Within HSE, Sr6N3Cl2F [#164] is found to have a calculated least direct gap of 2.95 eV, a calculated band gap with spin-orbit coupling of 2.78 eV, a density of 4.21 g/cm³ and an energy above competing phases of 4 meV/atom.

ZnBaB2O5 [#5] was studied in r²SCAN, where its calculated least direct gap equals 4.62 eV.

Within HSE, Sc3YO6 [#11] is found to have a calculated least direct gap of 4.29 eV, a calculated band gap with spin-orbit coupling of 4.29 eV, a density of 4.63 g/cm³ and an energy above competing phases of 58 meV/atom.

Pd2La2O5 [#84] was studied in HSE, where its calculated least direct gap equals 2.96 eV and its calculated band gap with spin-orbit coupling equals 2.84 eV.

Cu2MgO4 [I41/amd] was studied in HSE, where its calculated least direct gap equals 2.73 eV.

Within HSE, Cu2HgGeSe2S2 [C2] is found to have a calculated least direct gap of 0.82 eV, a calculated band gap with spin-orbit coupling of 0.80 eV, a density of 5.94 g/cm³ and an energy above competing phases of 10 meV/atom.

Within HSE, ZnErCsSe3 [#63] (remark: 4f levels left out) is found to have a calculated least direct gap of 3.14 eV and a calculated band gap with spin-orbit coupling of 3.00 eV. Experimentally, ZnErCsSe3 (Cmcm) has an optical gap of 2.56 eV (for the face normal to the 10.9 Å axis, at an unstated temperature, by optical absorption, on a single crystal).

AlCdSbTe [#160] was studied in r²SCAN+rVV10, where its calculated least direct gap equals 1.46 eV.